Computed values

formula  space group  case  method  remark  result  observed
CdRb2SeSO6  R-3m  R-3m order with 100% unlike pairs  MACE-MPA-0+D3(BJ) (machine-learned potential)  -  VRH shear modulus G 19.89 GPa; polycrystalline Young's modulus (Hill) 52.01 GPa; maximum zone-centre vibrational frequency of the computational cell 859.1 cm^-1; E − E(R3m ordering) 1.107 meV per atom; isotropic Poisson ratio (VRH) 0.307; polycrystalline longitudinal elastic wave velocity v_l 4.053 km/s  -
GeSb2S4  -  ultrathin sheet  PBE  -  enthalpy of formation -0.20 eV per atom  -
SnGeBi2Te5  R3m  -1.5% biaxial strain in the (0001) plane, other dimensions held  rev-vdW-DF2  -  E(ε) − E(0) 4.239 meV per atom; average in-plane normal stress (+ tensile, − compressive) -1.353 GPa  -
TiHgCO  P3m1  -  optB88-vdW  -  mean atomic volume 15.4 A^3/atom  -
spinel ZnIn2O4  Fd-3m  +2% uniaxial strain along [111], other dimensions held  CHGNet 0.3.0 (machine-learned potential)  -  E(ε) − E(0) 2.985 meV per atom; uniaxial tensile stress (negative in compression) 3.599 GPa  -
AgK5S3  P-62m  -  SevenNet-l3i5 (machine-learned potential)  -  enthalpy of formation -0.87 eV per atom  -
Co3IrSi4  R3  -1% biaxial strain in the (0001) plane  PBE  -  lattice strain Δd/d_0 of the (0001) planes 0.820 %  -
ordered Zr0.5Ti0.5O2  P-4m2  -  PBEsol  -  unit cell dimension a 3.483 Å; unit-cell parameter c 5.146 Å; mass per unit volume 5.403 g cm⁻³; average nearest-neighbor distance 1.986 Å; smallest first-neighbour distance of oxygen 1.957 Å; d_max from O to its first coordination shell 2.015 Å  Zr0.5Ti0.5O2 (orthorhombic, Pbcn): density 5.15 g/cm³ (theoretical density from unit cell)
sulvanite-type TaCu3Se4  -  -  PBE0  -  theoretical electronic band gap 3.26 eV  band gap 2.35 eV (sulvanite)
hexagonal-diamond Ge  P63/mmc  +0.8% uniaxial strain along [11-20]  Tersoff (force field)  -  lowest q = 0 optical phonon frequency ν_opt (minus sign if imaginary) 109.9 cm^-1  -
ordered ZnS0.5Se0.5  P3m1  -1.2% biaxial strain in the (0001) plane  PBEsol  -  average electron effective mass 0.13 m₀  -
ordered Sn0.5Ge0.5Sb2Te4  -  ultrathin sheet, +2% uniaxial strain along a shortest lattice vector, other dimensions held  rev-vdW-DF2  -  theoretical minimum direct energy gap 0.835 eV  -
SnO  Fm-3m  -  PBEsol+U  -  elastic stiffness c44 39.30 GPa; isotropic Poisson ratio (VRH) 0.371; polycrystalline longitudinal elastic wave velocity v_l 4.619 km/s; transverse elastic wave velocity in the polycrystal 2.094 km/s; θ_D from elastic constants 277.5 K  SnO (P4/nmm): Debye temperature 203 K (crystalline, from Mössbauer recoil-free fraction, Mössbauer spectroscopy)
SnTi2PbO6  P4/mmm  at 6 GPa  r2SCAN  -  relative volume variation -2.882 %  -
PbCd5S5Se  P3m1  at 0.5 GPa  MACE-MPA-0 (machine-learned potential)  -  mean atomic volume 28.0 A^3/atom  -
ScCu  Cmcm  -  AM05  -  N(E) within ~0.2 eV of E_F 0.773 states/eV per atom  -
Al3InSc2N6  Cm  -  r2SCAN  -  orientationally averaged effective hole mass (harmonic average) 0.765 m₀  -
ordered Hf0.25Zr0.75Si2  C222  -  vdW-DF-cx  doubtful: it includes the strain energy of another functional's geometry  enthalpy of formation -0.62 eV per atom  -
In2PAs  P-4m2  -  PET-OMAD-S (machine-learned potential)  -  lowest q = 0 optical phonon frequency ν_opt (minus sign if imaginary) 58.50 cm^-1  -
tetragonal rutile SnO2  -  +1.5% uniaxial strain along [100]  PBE  -  mean atomic volume 12.9 A^3/atom  unstrained SnO2 (P42/mnm): volume 11.92 Å³/atom (diffraction)
AlBaGe  P-6m2  +2.25% biaxial strain in the (0001) plane, other dimensions held  PET-OMAD-S (machine-learned potential)  -  E(ε) − E(0) 10.74 meV per atom; average in-plane normal stress (+ tensile, − compressive) 2.568 GPa  -
ZrNCl  R-3m  -4.5% biaxial strain in the (0001) plane  HSE06  -  theoretical electronic band gap 2.77 eV  unstrained ZrNCl (R-3m): band gap 2.5 eV
ordered Au3Ga0.5Al0.5H6  R-3m  -  LDA  -  theoretical electronic band gap 0.00 eV  -
Zr3GeO8  Cmmm  -  MACE-MPA-0 (machine-learned potential)  -  lowest q = 0 optical phonon frequency ν_opt (minus sign if imaginary) 70.42 cm^-1  -
HfN  P63/mmc  -  SCAN  doubtful: it includes the strain energy of another functional's geometry  enthalpy of formation -1.93 eV per atom  HfN (cubic, Fm-3m): formation enthalpy -88.24 kcal/mol
Cd3Cu3P4  P-42m  at 4 GPa  LDA  -  theoretical electronic band gap 0.00 eV  -
PbSiO4  I-4  -  PET-MAD-S 1.6 (machine-learned potential)  without LO-TO splitting  highest phonon wavenumber at q = 0 (without LO–TO splitting) 913 cm^-1  -
Cs3Cl2Br  Immm  -3.6% uniaxial strain along [100], other dimensions held  PBE  -  E(ε) − E(0) 4.517 meV per atom; uniaxial tensile stress (negative in compression) -0.763 GPa  -
VNb4N5  P-6m2  +1% biaxial strain in the (0001) plane  PBEsol  -  lattice strain Δd/d_0 of the (0001) planes -0.350 %  -
Pt2SnS2Te3Se  -  ultrathin sheet, +1.2% uniaxial strain along a shortest lattice vector  r2SCAN  -  average electron effective mass 1.29 m₀  -
BaSrTi2O6  P4/mmm  +1% uniaxial strain along [001], other dimensions held  PBEsol  -  average electron effective mass 0.56 m₀  -
BeMgS4  P21/c  -  PBE  -  enthalpy of formation -0.65 eV per atom  -